Computed values

Formula & Symmetry & Method & Theoretical band-gap energy [eV] & measured \\
\hline
ZnCN2 & I-42d & DD-r2SCANH with spin-orbit coupling & 6.1 & band gap 4.32 eV (indirect gap) \\
Na2Sr3I8 & C2/m & HSE06 & 4.8 & - \\
SiSe & Pmna, No. 53 & HSE06 & 1.1 & - \\
ReCaSr$_2$O$_6$ & P2$_1$/c, No. 14 & r2SCAN & 0.0 & - \\